DFT results

Compound  Space group  System  Method  Result  experimental value
gadolinia (Gd2O3)  R-3c  (0001) facet, 10.1 Å thick film  PET-OMat-S (machine-learned potential)  specific surface energy 1.13 J/m2  -
CoPt2Ni3  -  (100) film, about 13 Å thick (on the ordered crystal's own axes)  PBE+rVV10L  DOS near EF (about ±0.2 eV) 1.392 states/eV per atom; near-EF spin polarization -69.64 %; maximum local spin moment 1.971 μ_B  -
Cu2Al3  I4/mmm  (101) surface, 8.2 Å film  EAM (force field)  specific surface energy 1.39 J/m2  -
gold monobromide (AuBr)  P42/ncm  2D form, 3-layer slab  HSE06@PBE  calculated smallest direct gap 2.538 eV  -
NbAlTe4  P2/m  2D form, 1 ML  SCAN  work function φ 4.99 eV  -
yttrium tantalate (YTaO4)  P21  (100) facet, 15.3 Å thick film  DFT-r2SCAN  calculated smallest direct gap 3.432 eV  bulk YTaO4 (C2/c): optical gap 5.0 eV (single crystal, absorption edge from Tauc plots of polarized transmittance)
boron phosphide (BP)  R3m  C substitutional on P, substituted fraction x = 1/25  rVV10  calculated max. energy gap near EF 0.858 eV; calculated gap between the highest occupied and lowest unoccupied levels 0.000 eV  undoped BP (adamantine, F-43m): band gap 2.0 eV (300 K)
ordered Hf0.4Zr0.2Ti0.4N  Imm2  C substitutional on N (site 4 of 5), 10% C doping  vdW-DF-C09  DOS near EF (about ±0.4 eV) 0.352 states/eV per atom  -
Ga2NP (11-20) surface  P3m1  3.5 Å thick film  PBEsol+D3(BJ)  CBM depth below vacuum 3.17 eV  -
ordered Si0.5Sn0.5 (010) surface  Imm2  11.1 Å film with H-terminated surfaces  DFT-r2SCAN  E_vac − E_VBM 4.72 eV  -
SnGaAg2Cu4  Amm2  -  PET-OMat-S (machine-learned potential)  compression modulus 97 GPa  -
GaBSb2  R3m  -  revPBE  DOS near EF (about ±0.4 eV) 0.048 states/eV per atom  -
Ta  Im-3m  In substituting for Ta, 1 in 32  DFT-PBE  DOS near EF (about ±0.4 eV) 1.206 states/eV per atom  -
Au2Hf  I4/mmm  vanadium substitutional on Hf, substituted fraction x = 1/9  DFT-PBEsol  energy of substitution 2.05 eV  -
vacancy-ordered double perovskite cesium tin(IV) chloride  -  -  SevenNet-0 (machine-learned potential)  compression modulus 7 GPa  -
ordered In0.5Al0.5As0.5Sb0.5 (11-20) surface  R3m  8.7 Å thick film  HSEsol  CBM depth below vacuum 3.88 eV  -